First-principles data

| Compound | Space group | Functional | Volume [Å³ per atom] | expt. |
|---|---|---|---|---|
| tetragonal Nb$_3$Be$_2$ intermetallic | P4/mbm | r2SCAN | 14.2 | - |
| orthorhombic potassium bismuth selenide (KBiSe$_2$) | Fdd2 | r²SCAN+rVV10 | 31.7 | KBiSe2 (R-3m): volume = 30.22 Å³/atom (298 K, diffraction) |
| NbO2Cl | P21/m | optB86b-vdW | 18.4 | - |
| orthorhombic thorium tantalum nitride (ThTaN$_3$) | Pnma | r²SCAN+rVV10 | 13.0 | - |
| hexagonal K$_2$ZnPF | P6$_3$/mmc | r²SCAN+rVV10 | 21.8 | - |
| tetragonal La$_2$NSeF | I-4m2 | r2SCAN | 21.0 | - |
| monoclinic strontium yttrium telluride (SrY$_2$Te$_4$) | P2/m | r²SCAN+rVV10 | 36.5 | - |
| cubic Li$_2$AuZn intermetallic | F-43m | r2SCAN | 14.6 | - |
| Li(H2Se)(SeH) | C2/m | r²SCAN+rVV10 | 19.2 | - |
| Sc8B2C3 | R-3m | r2SCAN | 16.5 | - |
| trigonal LiSr$_2$NCl$_2$ | P-3m1 | r2SCAN | 21.2 | - |
| PbFCl-type LaSeF | - | r2SCAN | 20.6 | - |
| orthorhombic NaBaNiGa intermetallic | Cmcm | PBEsol | 29.2 | - |
| NaLiCu2O4 | P-1 | r2SCAN | 10.4 | - |
| monoclinic cerium hafnium oxide (CeHfO$_4$) | P2$_1$ | r2SCAN | 12.5 | - |
| tetragonal yttrium ruthenium nitride (Y$_8$Ru$_4$N$_3$) | P4mm | r²SCAN+rVV10 | 18.7 | - |
| hexagonal rubidium zinc telluride (Rb$_6$ZnTe$_4$) | P6$_3$mc | r²SCAN+rVV10 | 42.5 | - |
| orthorhombic rubidium zinc hydride (Rb$_2$ZnH$_4$) | Pnma | r2SCAN | 18.4 | - |
| tetragonal ThOsBN | P4/nmm | r2SCAN | 13.9 | - |
| hexagonal BaTl$_3$ intermetallic | P6$_3$/mmc | r2SCAN | 33.5 | - |
| trigonal barium silver sulfide (BaAg$_2$S$_2$) | P-3m1 | r²SCAN+rVV10 | 23.6 | volume = 23.97 Å³/atom (diffraction) |
| BaBr2 | P-3m1 | r²SCAN+rVV10 | 41.1 | BaBr2 (Pnma): volume = 33.90 Å³/atom (diffraction) |
| rhombohedral SmSI | R-3m | r²SCAN+rVV10 | 32.6 | volume = 32.42 Å³/atom (diffraction) |
| cubic MgTiRhGa intermetallic | F-43m | r²SCAN+rVV10 | 14.8 | - |